With r²SCAN+D3(BJ), we obtain for C$_{10}$H$_{10}$F$_{6}$ClN$_{2}$P (space group C2/m, no. 12) ([100], [010] shear strain component = +3%) (remark: doubtful: the differences between the cells may be largely numerical noise or rounding) a calculated smallest direct gap of 4.583 eV.
Calculations on LuAsO3 (space group R3m) with PBEsol yield a shear modulus (Hill average) of 24.57 GPa, a Young's modulus (Hill average) of 66.85 GPa, a Poisson's ratio (Hill average) of 0.361, a longitudinal speed of sound in a polycrystal of 4.311 km/s, a transverse speed of sound in a polycrystal of 2.013 km/s and an elastic Debye temperature of 266.0 K.
With PET-OMat-S (machine-learned potential), we obtain for Nb$_{3}$Ta$_{2}$ (space group I4/mmm, no. 139) a shear modulus (Hill average) of 13.08 GPa, a Young's modulus (Hill average) of 38.27 GPa, an elastic constant C11 of 224.1 GPa, an elastic constant C12 of 150.1 GPa, an elastic constant C13 of 150.3 GPa and an elastic constant C33 of 224.8 GPa.
With LDA, we obtain for NiCaF$_{6}$ (space group R$\bar{3}$, no. 148) a calculated smallest direct gap of 1.601 eV.
With MGGAC, we obtain for CoNi$_{2}$Ge (space group F$\bar{4}$3m, no. 216) a density of states within about 0.2 eV of the Fermi level of 1.028 states/eV per atom and a mean Fermi velocity of 2.038 10⁵ m/s.
Calculations on Co$_{2}$B (space group I4/mcm, no. 140) with PBEsol yield a volume of 8.4 Å³ per atom. In experiments on it, the volume is 8.85 Å³/atom (diffraction).
Calculations on Sn$_{2}$Cu$_{5}$Pd (space group Pmm2, no. 25) with r2SCAN yield a formation energy of -0.08 eV per atom.
With r2SCAN, we obtain for Cd3ZnS3Te (space group P3m1) (at 2 GPa) a volume of 25.3 Å³ per atom.
With r2SCAN, we obtain for Sn$_{2}$MgP$_{2}$ (space group R$\bar{3}$m, no. 166) a bulk modulus of 54 GPa.
With PBEsol+DMFT, we obtain for Al$_{2}$CoIr$_{2}$FeZr$_{2}$ (space group P$\bar{4}$m2, no. 115) (+1.5% strain along the [001] axis, no transverse cell relaxation) a largest lasting moment of a d shell in the paramagnet of 0.636 μB, a largest instantaneous moment of a d shell of 1.714 μB and a mass enhancement of the quasiparticles of 1.923.
Calculations on In$_{3}$AlRh$_{2}$Cu$_{2}$Fe$_{4}$Hf$_{4}$ (space group Fmm2, no. 42) (ε$_{biax}$ = -0.5% in the (001) plane) with r2SCAN yield a net magnetic moment of 0.19 μB per atom.
With PBEsol, we obtain for Sn (space group Fm$\bar{3}$m, no. 225) (remark: doubtful: the k-mesh, or the interpolation on it, may be too coarse) a volume of 26.4 Å³ per atom. Experimentally, Sn (I41/amd) has a volume of 27.06 Å³/atom (298 K, diffraction).
Calculations on SeOI$_{2}$ (space group Pmmn, no. 59) with LDA yield a mean electron effective mass of 0.26 electron masses.
Calculations on Ti2WMoCo8 (space group P3m1) with optB88-vdW yield a net magnetic moment of 0.46 μB per atom.
Calculations on Fe$_{2}$CaC$_{2}$ (space group I4/mmm, no. 139) (at 4 gigapascals) with r²SCAN-L yield a volume of 11.4 Å³ per atom.
With PBEsol, we obtain for PtTiO$_{4}$ (space group P2/m, no. 10) a volume of 10.6 Å³ per atom.
With PBEsol, we obtain for Ta$_{2}$CuSb$_{3}$ (space group P$\bar{4}$m2, no. 115) a lowest optical phonon at the zone centre (negative if imaginary) of 85.12 cm⁻¹.
With PBEsol, we obtain for In2AlN3 (space group P3m1) a volume of 13.8 Å³ per atom.
Calculations on C$_{12}$H$_{4}$F$_{4}$Cl$_{2}$Se$_{2}$ (space group P$\bar{1}$, no. 2) with rVV10 (remark: doubtful) yield a hole mass (harmonic mean over directions) of 1.083 m_e.
With HSE06, we obtain for ZnAc2O4 (space group I4/mmm) (+0.5% biaxial strain in the (001) plane) a calculated smallest direct gap of 4.407 eV, an energy relative to the unstrained cell of 0.477 meV/atom and a mean in-plane stress, positive in tension of 1.187 GPa.
With SOGGA, we obtain for Na4ZnP2 (space group R-3m) a volume of 24.4 Å³ per atom.
Calculations on Al$_{2}$IrSr$_{2}$ (space group C2/m, no. 12) (same cell size and shape as Sr$_{2}$IrGa$_{2}$) with r²SCAN+D3(BJ)-ATM+SOC yield a calculated band gap of 0.00 eV.
Calculations on NiSbSe$_{4}$ (space group C2/m, no. 12) (at 2 gigapascals) with PBEsol+DMFT yield a largest lasting moment of a d shell in the paramagnet of 0.210 μB, a largest instantaneous moment of a d shell of 1.100 μB and a mass enhancement of the quasiparticles of 1.181.
With SCAN, we obtain for TiCr$_{2}$HfN$_{2}$ (space group Pm, no. 6) (remark: doubtful) a density of states within about 0.2 eV of the Fermi level of 0.350 states/eV per atom, a spin polarisation near the Fermi level of -19.65 % and a largest spin moment on one atom of 1.699 μB.